Simulation summary

[DFT (r2SCAN)] La-Zn compound LaZn (Pmma): mean atomic volume = 26.0 Å^3/atom; vs measured: LaZn (Pm-3m): volume 26.37 Å³/atom (diffraction)
[DFT (r2SCAN)] Mg-Au-Zn compound MgAu2Zn2 (I4/mmm) (remark: elastically unstable): elastic constant C11 = 83.2 GPa, elastic constant C12 = 94.9 GPa, elastic constant C13 = 82.9 GPa, elastic constant C33 = 206 GPa, elastic constant C44 = 31.5 GPa, elastic constant C66 = 51.8 GPa
[DFT (r2SCAN)] zirconium iron boride (ZrFe4B4) (P42/nmc): unscreened free-electron (Drude) plasma energy = 1.70 eV, lowest plasmon energy = 23.12 eV, total solar absorptance of an opaque surface = 44 %, T_vis of a 10 nm film = 19 %, mean interband ε″ (800–2500 nm) = 40
[DFT (r2SCAN)] Rb6MgF8 (Fm-3m): energy separation between the two highest valence bands = 0.00 eV
[DFT (r2SCAN)] Hf-Co-Ru-In compound HfCoRuIn (F-43m): PDOS(EF) of hafnium 5d orbitals per eV per atom of Hf = 0.098, PDOS(EF) of cobalt 3d orbitals per eV per atom of Co = 0.22, PDOS(EF) of ruthenium 4d orbitals per eV per atom of Ru = 0.17, PDOS(EF) of indium 5s orbitals per eV per atom of In = 0.002, PDOS(EF) of indium 5p orbitals per eV per atom of In = 0.042
[DFT (r2SCAN)] Ti-Co-Zn compound TiCoZn (P4mm): enthalpy of formation = -0.26 eV per atom
[DFT (r2SCAN)] CsNbB2O6 (Pmn21): average Bader volume per Cs atom = 34.7 Å3, average Bader volume per Nb atom = 9.1 Å3, average Bader volume per B atom = 1.8 Å3, average Bader volume per O atom = 16.8 Å3
[DFT (r2SCAN)] Ho2Fe17C3 (R-3m): PDOS(EF) of holmium 5d orbitals per eV per atom of Ho = 0.49, PDOS(EF) of iron 3d orbitals per eV per atom of Fe = 0.41, PDOS(EF) of carbon 2p orbitals per eV per atom of C = 0.60
[DFT (r2SCAN)] CsHP2O6 (P-1): me* at 23° from [011] = 0.52 mₑ, electron effective mass at 26° from the normal to the bc plane = 0.53 mₑ, me* at 11° from [11−1] = 0.55 mₑ
[DFT (r2SCAN)] Sc3MnB7 (Cmcm): elastic constant C44 = 215 GPa, elastic constant C55 = 210 GPa, elastic constant C66 = 201 GPa
[DFT (r2SCAN)] Mg4AgAu2 (R-3m) (remark: metallic, and in good metals electrons carry most of the heat): Pugh's ratio B/G = 2.07, P-wave velocity VP = 3.99 km s⁻¹, transverse acoustic velocity = 2.16 km s⁻¹, Debye-averaged speed of sound = 2.41 km s⁻¹, Debye temperature (ΘD) = 268 K, minimum lattice thermal conductivity κ_min = 0.64 W/mK
[DFT (r2SCAN)] Nb-Au-Ga compound Nb2AuGa3 (P63/mmc): EFG Vzz (Nb) = -5.24 ×10²¹ V/m², quadrupole asymmetry parameter for niobium = 0.00, modulus of the niobium nuclear quadrupole coupling e²Qq/h = 40.6 MHz, highest Nb NQR frequency = 6.76 MHz, EFG Vzz (Ga) = 2.97 ×10²¹ V/m², quadrupole asymmetry parameter for gallium = 0.56
[r²SCAN+rVV10] strontium yttrium zirconium arsenide (Sr2YZrAs4) (P2/m): interband ε2 at 3 eV = 4.6, interband ε2 at 5 eV = 8.9
[r²SCAN shifted to the HSE06 gap] Cu4Ga3AlSe8 (P1): refractive index at 589 nm in a direction 36° from the b axis = 3.05, refractive index at 589 nm at 38° to the c axis = 3.11, n(589 nm) at 40° from the a axis = 3.11
[r²SCAN+rVV10] RbAgIBr6 (Imm2): mean atomic volume = 34.6 Å^3/atom
[DFT (r2SCAN)] Sc-Ga-Al compound Sc8Ga2Al (Immm): theoretical density = 3.67 g cm⁻³
[DFT (r2SCAN)] Cu3GeSeS3 (Cm): λ at the reflectance dip = 470 nm, reflectance at the dip = 19 %
[DFT (r2SCAN)] Nb-Cu-Zn compound NbCu3Zn2 (P4/mmm): product of resistivity and electron mean free path along the least favourable axis = 17.7 ×10⁻¹⁶ Ω m²
[DFT (r2SCAN)] scandium aluminum tin carbide (Sc2AlSnC) (P4/mmm): total DOS at the Fermi energy calculated with SOC = 0.49 per eV per atom
[hybrid DFT (HSE06)] CuCdPdO4 (Imma): theoretical minimum direct energy gap = 2.24 eV
[DFT (r2SCAN)] scandium iron germanide (Sc3Fe4Ge4) (Immm): logarithmic volume derivative of the magnetic moment = 0.90, bulk modulus = 113 GPa
[DFT (r2SCAN)] calcium magnesium copper phosphide (Ca2Mg2CuP3) (P63/mmc): Pugh's ratio B/G = 1.37, P-wave velocity VP = 6.74 km s⁻¹, transverse acoustic velocity = 4.10 km s⁻¹, Debye-averaged speed of sound = 4.53 km s⁻¹, Debye temperature (ΘD) = 495 K, minimum lattice thermal conductivity κ_min = 1.1 W/mK
[DFT (r2SCAN)] Hf3Al4C6 (R-3m): lightness in the CIE L*a*b* color space = 59, CIELAB a* = 10, yellowness (b*) = 0.00, CIE 1976 a,b chroma = 10
[r²SCAN+rVV10] K3AgU3S8 (R-3m): saturation magnetization = 0.17 T